First-principles data

1. Fe4N (space group #221): r²SCAN (remark: doubtful) mean atomic volume 11 Å³ per atom; vs experiment: Fe4N (P-43m): volume 10.89 Å³/atom (diffraction)
2. GeSi2N4 (space group P21/m), -1% biaxial strain in the (010) plane: PBEsol mean atomic volume 11 Å³ per atom
3. calcite-type NaNO3, -1% [11-20] uniaxial strain: PBE mean atomic volume 13 Å³ per atom; vs experiment: unstrained NaNO3 (R-3c): volume 12.69 Å³/atom (diffraction)
4. HfWVC3 (space group #164), P-3m1 ordered phase, 33% dissimilar pairs: PBE mean atomic volume 11 Å³ per atom
5. ordered Sc0.5Al0.5N (space group #166): PBE mean atomic volume 10 Å³ per atom
6. HfNbAl3C4 (space group #187): PET-OMat-S (machine-learned potential) mean atomic volume 12 Å³ per atom
7. Na2H8AsPO10 (space group #6): MACE-MPA-0 (machine-learned potential) mean atomic volume 11 Å³ per atom
8. Co3InN (space group #221), -2% [111] uniaxial strain: RPBE mean atomic volume 12 Å³ per atom
9. Si-II: PBE mean atomic volume 15 Å³ per atom; vs experiment: Si (Fd-3m): volume 20.02 Å³/atom (300 K, diffraction)
10. ordered SnS0.25Se0.75 (space group #6): r2SCAN+rVV10 (remark: doubtful: the k-mesh, or the interpolation on it, may be too coarse) mean atomic volume 26 Å³ per atom
11. Pb4HfZrSn2O12 (space group #38), (100)-plane biaxial strain: -0.5%: PET-OMAD-S (machine-learned potential) mean atomic volume 14 Å³ per atom
12. GeSiN2O (space group #8): PBE mean atomic volume 13 Å³ per atom
13. NbSiC2 (space group P3m1), P3m1 order with 38% unlike pairs: PBEsol mean atomic volume 12 Å³ per atom
14. WGeSi (space group #107): r²SCAN mean atomic volume 14 Å³ per atom
15. WNb2ReS8 (space group #25): rev-vdW-DF2 mean atomic volume 18 Å³ per atom
16. LuYNi4Si4 (space group #12): PBEsol mean atomic volume 14 Å³ per atom
17. Ta3NbRu4 (space group I4/mmm), at 4 GPa: SevenNet-l3i5 (machine-learned potential) mean atomic volume 16 Å³ per atom
18. ordered Sc0.6Al0.4N (space group #139): PET-OMAD-S (machine-learned potential) mean atomic volume 10 Å³ per atom
19. PtPd2NiSi4 (space group #6): PBEsol mean atomic volume 14 Å³ per atom
20. Li3TaO4 (space group #31), +0.5% [001] uniaxial strain: PET-OMat-S (machine-learned potential) mean atomic volume 12 Å³ per atom; vs experiment: unstrained Li3TaO4 (C2/c): volume 9.43 Å³/atom (293 K, diffraction)
21. Zn2SSe (space group P-4m2), +1% biaxial strain in the (001) plane: CHGNet 0.3.0 (machine-learned potential) mean atomic volume 22 Å³ per atom
22. SnSi2O6 (space group C222), -0.8% biaxial strain in the (001) plane: MACE-MPA-0 (machine-learned potential) mean atomic volume 16 Å³ per atom
23. MgCuSe2 (space group P3m1): PET-MAD-S 1.6 (machine-learned potential) mean atomic volume 23 Å³ per atom
24. InB3N2P2 (space group #11): PET-MAD-S 1.6+D3(BJ) (machine-learned potential) mean atomic volume 14 Å³ per atom